{"compound": "Ta6NiPt3", "space_group": "Amm2", "method": "EAM (force field)", "V/N [Å3/atom]": 16.7}
{"compound": "GaP", "space_group": "P42/mnm", "method": "PBEsol", "V/N [Å3/atom]": 21.2, "experiment": "GaP (F-43m): volume = 20.24 Å³/atom (diffraction)"}
{"compound": "orthorhombic ordered Sn₀.₅Ge₀.₅Se₀.₅Te₀.₅", "space_group": "Pmc2₁, orthorhombic", "method": "r2SCAN+rVV10", "V/N [Å3/atom]": 27.9}
{"compound": "zinc-blende BP", "space_group": "F-43m", "system": "+2% uniaxial strain along [110]", "method": "LDA", "V/N [Å3/atom]": 11.7, "experiment": "unstrained BP (F-43m): volume = 11.68 Å³/atom (diffraction)"}
{"compound": "orthorhombic Sc₄AsSe₃", "space_group": "Cmmm, orthorhombic", "system": "+1% biaxial strain in the (001) plane", "method": "PET-OMat-S (machine-learned potential)", "V/N [Å3/atom]": 20.9}
{"compound": "monoclinic Ba₂BiNbO₆", "space_group": "C2/m, monoclinic", "method": "r2SCAN+D3(BJ)", "V/N [Å3/atom]": 15.6}
{"compound": "cubic pyrochlore Ca₂Ta₂O₇", "system": "at 2.5 GPa", "method": "GAM", "V/N [Å3/atom]": 13.1, "experiment": "Ca2Ta2O7 (Fd-3m) at ambient pressure: volume = 12.67 Å³/atom (diffraction)"}
{"compound": "monoclinic LaThN₂I", "space_group": "P2₁/m, monoclinic", "system": "at 3 GPa", "method": "PBEsol", "V/N [Å3/atom]": 23.6}
{"compound": "orthorhombic In₂O₃", "space_group": "Pnma, orthorhombic", "method": "vdW-DF2", "V/N [Å3/atom]": 13.8, "experiment": "In2O3 (R-3c): volume = 12.61 Å³/atom (diffraction)"}
{"compound": "LaPtSbO6", "space_group": "P312", "method": "HSE06", "V/N [Å3/atom]": 13.8}
{"compound": "CaAgAl4Ge2", "space_group": "R-3m", "method": "r2SCAN", "V/N [Å3/atom]": 20.4}
{"compound": "Cs2CaMgAs2", "space_group": "P-4m2", "method": "r2SCAN+rVV10", "V/N [Å3/atom]": 33.3}
{"compound": "zinc blende AlN", "system": "+3% biaxial strain in the (001) plane", "method": "PET-OMat-S (machine-learned potential)", "V/N [Å3/atom]": 11.0, "experiment": "unstrained AlN (P63mc): volume = 10.43 Å³/atom (diffraction)"}
{"compound": "hexagonal BaZn₂Al₃", "space_group": "P6/mmm, hexagonal", "method": "PBEsol", "V/N [Å3/atom]": 20.3}
{"compound": "tetragonal ordered Mg₀.₅Zn₀.₅S₀.₅Se₀.₅", "space_group": "P-4m2, tetragonal", "method": "PBEsol", "V/N [Å3/atom]": 22.5}
{"compound": "rhombohedral ordered Sc₀.₅Al₀.₅N", "space_group": "R3m, rhombohedral", "method": "PBEsol", "V/N [Å3/atom]": 12.4}
{"compound": "monoclinic ordered Mg₂Ta₀.₅Nb₀.₅N₃", "space_group": "C2, monoclinic", "method": "HSE06", "V/N [Å3/atom]": 12.2}
{"compound": "ZrTaHf2", "space_group": "Fm-3m", "method": "optB88-vdW", "V/N [Å3/atom]": 20.9}
{"compound": "cubic BS", "space_group": "Fm-3m, cubic", "method": "rev-vdW-DF2", "V/N [Å3/atom]": 10.7}
{"compound": "In2Al4Se3S3", "space_group": "Cm", "method": "r2SCAN+D3(BJ)", "V/N [Å3/atom]": 25.1}
{"compound": "cubic SrHe₂TiF₆", "space_group": "Fm-3m, cubic", "method": "LDA", "V/N [Å3/atom]": 14.9}
{"compound": "orthorhombic SrPbO₃", "method": "SevenNet-0 (machine-learned potential)", "V/N [Å3/atom]": 15.4, "experiment": "volume = 14.54 Å³/atom (diffraction)"}
{"compound": "orthorhombic Ba₂MgO₃", "space_group": "Immm, orthorhombic", "method": "PBEsol", "remark": "doubtful: two programs disagree under PBEsol", "V/N [Å3/atom]": 16.6}
{"compound": "rhombohedral ordered MnGeS₀.₅Te₁.₅", "space_group": "R3m, rhombohedral", "method": "r2SCAN", "remark": "not the ground state", "V/N [Å3/atom]": 24.2}